{"compound": "Al2Ga2PAs3", "space_group": "Amm2", "method": "HSEsol", "remark": "doubtful: it includes the strain energy of another functional's geometry", "mixing enthalpy with respect to Amm2 Ga4PAs3 and Amm2 Al4PAs3 [meV per atom]": 2.757}
{"compound": "NaNO2", "space_group": "Imm2", "system": "(110) surface, 14.8 Å film", "method": "PBE+D3(BJ)", "remark": "doubtful: it includes the strain energy of another functional's geometry", "specific surface energy [J/m2]": 0.22}
{"compound": "Al2Ir", "space_group": "P4/mmm", "system": "Ag(Ir) center, on 1 of 8 sublattice sites", "method": "DFT (r2SCAN)", "ΔE_sub [eV]": 3.20}
{"compound": "α-GeSe", "space_group": "Pnma", "system": "sheet, 3 layers", "method": "rev-vdW-DF2", "calculated band gap Eg [eV]": 0.88, "lab value": "GeSe (Pnma): band gap 1.26 eV (nanostructure, 4 layers, diffuse reflectance)"}
{"compound": "hcp gold (10-10) surface", "space_group": "P6_3/mmc", "system": "slab thickness = 15.1 Å", "method": "DFT (r2SCAN)", "DOS within ~0.4 eV of EF [states/eV per atom]": 0.307}
{"compound": "In4Te3S", "system": "sheet", "method": "DFT-PBEsol", "remark": "doubtful: it includes the strain energy of another functional's geometry", "mixing enthalpy ΔH_mix with respect to InS and InTe in the same 2D structure [meV per atom]": 7.733}
{"compound": "YSc2N3", "space_group": "C2/m", "system": "V(Sc)^{0} center (site 1 of 2), 24 atoms per supercell", "method": "mBJ", "remark": "doubtful", "M_tot per cell [μB]": 3}
{"compound": "AlGa2F9", "space_group": "P-3m1", "method": "DFT-PBEsol", "E_f [eV per atom]": -2.93}
{"compound": "rock-salt PbSe", "space_group": "Fm-3m", "system": "(110) surface, 13.1 Å film", "method": "DFT-PBEsol", "specific surface energy [J/m2]": 0.40}
{"compound": "L12 Ni3In (111) surface", "system": "slab thickness = 6.5 Å", "method": "RPBE", "remark": "doubtful: it includes the strain energy of another functional's geometry", "specific surface energy [J/m2]": 1.28}
{"compound": "GeSiCSn (11-20) surface", "space_group": "P3m1", "system": "slab thickness = 3.7 Å", "method": "DFT-PBEsol", "calculated band gap Eg [eV]": 0.73}
{"compound": "BaSrZrTiO6", "space_group": "Pmmm", "method": "rigid-ion Morse (force field)", "Hill-averaged shear modulus GH [GPa]": 95.28, "VRH-averaged elastic modulus E [GPa]": 241.3, "maximum zone-centre phonon frequency ω_max of the modelled cell [cm-1]": 900.9, "isotropic Poisson ratio (VRH)": 0.266, "aggregate compressional wave velocity VP [km s⁻¹]": 7.268, "vt (polycrystal) [km s⁻¹]": 4.102}
{"compound": "Ge4S3Se5", "space_group": "C2", "method": "DFT-PBEsol", "remark": "doubtful: it includes the strain energy of another functional's geometry", "E_f [eV per atom]": -0.25}
{"compound": "ZrCrRu2 (110) surface", "space_group": "P4/mmm", "system": "slab thickness = 6.7 Å", "method": "DFT-PBE", "WF [eV]": 4.26}
{"compound": "Sn4S4SeTe3", "space_group": "Cm", "system": "V(Te)^{0} center (site 2 of 3), 24-atom host supercell, chemical potentials taken from the elemental phases", "method": "DFT-PBEsol", "E_form [eV]": 0.63}
{"compound": "SnGe3C4", "system": "2D sheet", "method": "DFT-PBE", "electron affinity (EA) [eV]": 2.73}
{"compound": "HfZr3Se8", "space_group": "P-3m1", "system": "2D sheet, 3-layer-thick film", "method": "PBE+D3(BJ)", "electron affinity (EA) [eV]": 5.24}
{"compound": "Ga5PAs2Sb2", "space_group": "R3m", "method": "SevenNet-0 (machine-learned potential)", "elastic modulus C44 [GPa]": 14.16, "isotropic Poisson ratio (VRH)": 0.330, "theoretical Vickers hardness (Hv, empirical model) [GPa]": 2.799, "aggregate compressional wave velocity VP [km s⁻¹]": 3.804, "vt (polycrystal) [km s⁻¹]": 1.916, "θD from the mean sound velocity [K]": 217.6}
{"compound": "AgHgAsS3", "space_group": "Cc", "method": "optB88-vdW", "electron effective mass m* [m_e]": 0.58}
{"compound": "CaAuAs", "space_group": "P6_3/mmc", "system": "La(Ca) center, dopant: La, 12.5%", "method": "DFT (r2SCAN)", "a-axis lattice constant [angstrom]": 4.427, "cell parameter along the c axis [angstrom]": 8.011, "average distance from the dopant site to its 12 nearest neighbors [angstrom]": 3.258, "change in average atomic volume [%]": 1.011}
{"compound": "Sn2GeTe6", "system": "2D sheet", "method": "DFT (r2SCAN)", "average nearest-neighbor distance [angstrom]": 2.884, "thickness excluding van der Waals radii [angstrom]": 3.564, "a-axis lattice constant [angstrom]": 4.007, "b lattice parameter [angstrom]": 21.03, "avg. distance from Te to its 3 NNs [angstrom]": 2.907}
{"compound": "Ag2InAlSe4 (100) surface", "space_group": "I-4", "system": "slab thickness = 9.0 Å", "method": "DFT-PBEsol", "average nearest-neighbor distance [angstrom]": 2.435, "film thickness t from the outermost nuclear positions [angstrom]": 9.443, "shortest interatomic distance d_min [angstrom]": 2.276}
{"compound": "cubic indium nitride (110) surface", "system": "slab thickness = 3.5 Å", "method": "BLYP", "ionization potential (IP) [eV]": 5.15}
{"compound": "alumina (Al2O3)", "space_group": "R3m", "system": "(11-20) facet, slab thickness = 6.1 Å", "method": "DFT-PBE", "average nearest-neighbor distance [angstrom]": 1.791, "film thickness t from the outermost nuclear positions [angstrom]": 4.998, "shortest interatomic distance d_min [angstrom]": 1.696}
{"compound": "Hf8BN3O4", "space_group": "R-3m", "method": "DFT-PBEsol", "density ρ [g cm⁻³]": 13.73, "average nearest-neighbor distance [angstrom]": 2.240, "a-axis lattice constant [angstrom]": 6.418, "cell parameter along the c axis [angstrom]": 15.71, "avg. distance from B to its 6 NNs [angstrom]": 2.223, "avg. distance from N to its 6 NNs [angstrom]": 2.213}
{"compound": "Zr2CN (110) surface", "space_group": "P4/mmm", "system": "slab thickness = 9.2 Å", "method": "DFT-PBE", "remark": "doubtful: it includes the strain energy of another functional's geometry", "specific surface energy [J/m2]": 1.38}
{"compound": "Hf2TiSe6", "space_group": "C2/m", "system": "2D sheet, 2-layer-thick film", "method": "PBE+D3(BJ)", "cleavage energy Ecl [J/m2]": 0.48}
{"compound": "SnGe3Si3", "space_group": "Imm2", "system": "V(Ge)^{0} center (site 3 of 6), 28 atoms per supercell", "method": "WC", "calculated E_LUMO − E_HOMO [eV]": 0.000}
{"compound": "InAlPSb", "space_group": "R3m", "method": "revPBE", "DOS within ~0.2 eV of EF [states/eV per atom]": 0.063}
{"compound": "InAl3NAs3", "space_group": "Cm", "system": "V(Al)^{0} center (site 1 of 2), 32-atom host supercell, chemical potentials taken from the elemental phases", "method": "PET-OMat-S (machine-learned potential)", "E_form [eV]": 3.56}
{"compound": "WMoGe2Si2", "space_group": "Cmmm", "method": "DFT-PBE", "frequency of the lowest Γ-point optical mode (negative values denote imaginary frequencies) [cm-1]": 153.1}
{"compound": "lanthanum hexaboride (LaB6)", "space_group": "Pm-3m", "system": "B(i)^{0} center, 28 atoms per supercell", "method": "DFT (r2SCAN)", "DOS within ~0.4 eV of EF [states/eV per atom]": 0.129}